DFT results

At the PBE level, Cs₅Sr₂BiSb₂ [I4mm] shows a volume per atom of 51.0 Å³/atom.
At the MACE-MPA-0 (machine-learned potential) level, titanium disilicide [Immm] shows a volume per atom of 13.8 Å³/atom. Experimentally, TiSi2 (Fddd) has a volume of 14.14 Å³/atom (diffraction).
According to LDA, Ag₃NbS₄ [P-43m] has a volume per atom of 24.8 Å³/atom.
At the r2SCAN level, Al₂InGa₃As₆ [Cm] shows a volume per atom of 23.7 Å³/atom.
According to PBEsol, OsFeSb₃As [Pm] has a volume per atom of 19.2 Å³/atom.
According to PBE+D3(BJ), ordered ReMoS₁.₅SeTe₁.₅ [Cm] has a volume per atom of 20.1 Å³/atom.
According to PBE+D3(BJ), In3Se2S [Cm] has a volume per atom of 28.0 Å³/atom.
According to MACE-MPA-0 (machine-learned potential), ordered Hf₀.₅Zr₀.₅SiO₄ [Imm2] has a volume per atom of 10.5 Å³/atom.
At the PBE level, Zr5AuSn3 [P63/mcm] shows a volume per atom of 22.0 Å³/atom.
According to PET-OMat-S (machine-learned potential), LaAu [Cmcm] has a volume per atom of 27.9 Å³/atom.
At the PET-OMAD-S (machine-learned potential) level, SrZn₂Cu₃ [P6/mmm] shows a volume per atom of 16.3 Å³/atom.
At the PBE level, tetragonal calcium titanium trioxide perovskite shows a volume per atom of 11.5 Å³/atom. As measured, it has a volume of 11.76 Å³/atom (298 K, diffraction).
At the PBEsol level, ordered Al₀.₅In₀.₅ [P4/mmm] shows a volume per atom of 21.2 Å³/atom.
At the WC level, ordered Al₀.₂₅In₀.₇₅P [P-43m] shows a volume per atom of 24.5 Å³/atom.
According to GFN1-xTB (tight binding), ordered Si₀.₃₇₅Ge₀.₆₂₅ [P-43m] has a volume per atom of 23.4 Å³/atom.
According to PBE, VCo₂Si [Fm-3m] has a volume per atom of 11.4 Å³/atom.
At the PBE+D3(BJ)-ATM level, ordered In₀.₅Ga₀.₅P₀.₇₅As₀.₂₅ [Cmm2] shows a volume per atom of 23.5 Å³/atom.
At the PET-MAD-S 1.6 (machine-learned potential) level, MoIrCuAl6 [I4mm] shows a volume per atom of 17.1 Å³/atom.
According to LDA, ordered Si₀.₆₂₅Ge₀.₃₇₅ [P-43m] has a volume per atom of 20.8 Å³/atom.
At the r2SCAN level, aluminum(III) oxide [R-3] shows a volume per atom of 8.9 Å³/atom. In experiments on Al2O3 (R-3c), the volume is 8.50 Å³/atom (diffraction).
According to r2SCAN, cubic strontium zirconium trioxide has a volume per atom of 14.3 Å³/atom. When SrZrO3 (Pnma) is measured, the volume is 13.79 Å³/atom (diffraction).
At the PBEsol level, ordered CdSe₀.₅S₀.₅ [Cm] shows a volume per atom of 26.5 Å³/atom.
At the PBEsol level, LaNi₂Si [R-3m] shows a volume per atom of 16.9 Å³/atom. As measured, it has a volume of 17.63 Å³/atom (293 K, diffraction).
According to LDA, IrMoO₅ [Pm] has a volume per atom of 12.6 Å³/atom.
At the PBEsol level, beta-titanium shows a volume per atom of 16.4 Å³/atom. In the lab, it shows a volume of 17.68 Å³/atom (298 K, diffraction).
According to PET-MAD-S 1.6 (machine-learned potential), eta-AuSn4 [Ccce] has a volume per atom of 25.6 Å³/atom. When AuSn4 (Aea2) is measured, the volume is 24.84 Å³/atom (diffraction).
At the PBEsol level, cubic perovskite barium metastannate shows a volume per atom of 14.0 Å³/atom. Measurements on it find a volume of 13.87 Å³/atom (diffraction).
At the r2SCAN level, BaCu [P63/mmc] shows a volume per atom of 35.9 Å³/atom.
At the PBEsol level, TiAuCu₂ [P4/mmm] shows a volume per atom of 14.1 Å³/atom.
According to PBE, Ir₂PdCuB₂ [Cc] has a volume per atom of 12.3 Å³/atom.
According to MACE-MPA-0 (machine-learned potential), aluminum orthoniobate [Cmmm] has a volume per atom of 10.7 Å³/atom.
At the PBEsol level, CoCuSi₂ [Pmc2₁] shows a volume per atom of 12.3 Å³/atom.